{"compound": "zinc-blende BeS", "space_group": "F-43m", "system": "+2.4% uniaxial strain along [111]", "method": "DFT-PBEsol", "frequency of the lowest Γ-point optical mode (negative values denote imaginary frequencies) [1/cm]": 548.7, "average lattice thermal conductivity at 300 K [W/(m·K)]": 152.8, "κ_lat ⊥ c at 300 K [W/(m·K)]": 157.6, "lattice thermal conductivity in the c direction at 300 K [W/(m·K)]": 143.2, "directionally averaged lattice thermal conductivity at 300 K without isotope scattering [W/(m·K)]": 166.3}
{"compound": "powellite (CaMoO4)", "method": "DFT-PBEsol", "CBM effective mass [m_e]": 2.67}
{"compound": "rutile-type IrO2", "system": "+1.6% (001) biaxial strain", "method": "DFT (LDA)", "average volume per atom [Å³ per atom]": 10.5, "measured": "unstrained IrO2 (P42/mnm): volume 10.68 Å³/atom (diffraction)"}
{"compound": "KLaS2", "space_group": "R-3m", "method": "DFT (LDA)", "calculated bandgap [eV]": 2.39, "measured": "KLaS2 (R-3m): band gap 3.82 eV (doped, band edge in photoluminescence excitation)"}
{"compound": "TiNi2Al", "space_group": "Fm-3m", "method": "revTPSS", "calculated bandgap [eV]": 0.00, "measured": "band gap 0 eV (Heusler, a metal, no gap)"}
{"compound": "delta-TiCu", "space_group": "P4/mmm", "method": "DFT-PBE", "average volume per atom [Å³ per atom]": 14.4, "measured": "volume 14.08 Å³/atom (diffraction)"}
{"compound": "rocksalt YSe", "method": "DFT-PBEsol", "electron mean free path at 300 K [nm]": 3.603}
{"compound": "ZrW3N4", "space_group": "Pm-3m", "system": "at the lattice parameters of ZrTi3N4", "method": "DFT-PBE", "remark": "doubtful", "electronic DOS in a window of about ±0.2 eV centered on the Fermi energy [states/eV per atom]": 0.518}